Calculated properties

Calculations on β-niobium subnitride (ε_biax = -1.2% in the (0001) plane) with PBEsol yield a N(E) within ~0.2 eV of EF of 0.378 states/eV per atom, a strain-induced change in total energy of 5.798 meV atom⁻¹ and an average in-plane stress (tensile positive) of -6.128 GPa.
Calculations on TaWMo2 in P2/m, #10 (+2% biaxial strain parallel to (001), zero out-of-plane strain) with r²SCAN yield a N(E) within ~0.2 eV of EF of 0.396 states/eV per atom and a ⟨vF⟩ of 7.280 10⁵ m/s.
With PBE, we obtain for NbMoS3Se in P3m1, #156 a N(E) within ~0.2 eV of EF of 0.461 states/eV per atom.
With PBEsol, we obtain for Co in Fm-3m a N(E) within ~0.2 eV of EF of 1.140 states/eV per atom, a ⟨vF⟩ of 3.758 10⁵ m/s, a spin polarisation of the electronic states near the Fermi level of -73.03 %, a max. atomic spin moment ms of 1.669 μ_B, an unscreened plasma energy averaged over polarisation directions of 7.502 eV and a (ρλ)_avg over directions of 4.474 10⁻¹⁶ Ω m². In the lab, Co (P63/mmc) shows a plasma energy of 3.97 eV (Drude fit by eye to infrared optical constants) and a product of resistivity and mean free path of 12.2 10⁻¹⁶ Ω m² (film, by Fuchs' model, Fuchs-Sondheimer fit of resistivity against thickness). In the lab, Co (cubic close-packed (fcc), nanocrystalline, Fm-3m) shows an ordered moment of 1.8 μB (film, 21.6 nm, for Co, 300 K, SQUID magnetometry).
With PBE, we obtain for Zr5C2N3 in R-3m, #166 a N(E) within ~0.2 eV of EF of 0.254 states/eV per atom.
With PBE, we obtain for ordered Zr0.25Ti0.75Si in Pmm2, #25 a N(E) within ~0.2 eV of EF of 0.453 states/eV per atom.
Calculations on dichromium tritelluride in R-3, #148 with PBEsol (remark: doubtful) yield a N(E) within ~0.2 eV of EF of 0.313 states/eV per atom and a spin polarisation of the electronic states near the Fermi level of 42.79 %.
Calculations on Pd3Au3Sb2 in R-3m, #166 with rev-vdW-DF2 yield a N(E) within ~0.2 eV of EF of 0.358 states/eV per atom.
Calculations on AuBr in Fm-3m with r²SCAN yield a N(E) within ~0.2 eV of EF of 0.385 states/eV per atom, a ⟨vF⟩ of 3.674 10⁵ m/s, an elastic modulus C11 of 47.34 GPa, an elastic modulus C12 of 60.05 GPa and an elastic modulus C44 of 3.09 GPa.
Calculations on Re2S3Se in Pm with LDA yield a N(E) within ~0.2 eV of EF of 0.276 states/eV per atom.
Calculations on Mn2NBr in P3m1 (on the lattice of Co2NBr) with PBEsol yield a N(E) within ~0.2 eV of EF of 0.738 states/eV per atom and a spin polarisation of the electronic states near the Fermi level of 69.26 %.
Calculations on RuCo6Ni in Pm, #6 with PBE yield a N(E) within ~0.2 eV of EF of 1.321 states/eV per atom, a spin polarisation of the electronic states near the Fermi level of -37.60 % and a max. atomic spin moment ms of 1.717 μ_B.
Calculations on Nb4CrC2N3 in P-6m2, #187 with PBEsol yield a N(E) within ~0.2 eV of EF of 0.376 states/eV per atom.
Calculations on Ni3Fe in R-3m (+3% biaxial strain in the (0001) plane, other dimensions held) with PW91 yield a N(E) within ~0.2 eV of EF of 1.243 states/eV per atom, a ⟨vF⟩ of 2.644 10⁵ m/s, a spin polarisation of the electronic states near the Fermi level of -72.69 % and a max. atomic spin moment ms of 2.691 μ_B. In the lab, unstrained Ni3Fe (Cu3Au type (L1_2), Pm-3m) shows an ordered moment of 2.97 μB (for Fe, 298 K, neutron diffraction and magnetization).
With PBEsol, we obtain for SnPbSi in Cm, #8 a N(E) within ~0.2 eV of EF of 0.133 states/eV per atom.
With PW91, we obtain for AgCuNiSn in Pmm2, #25 a N(E) within ~0.2 eV of EF of 0.410 states/eV per atom.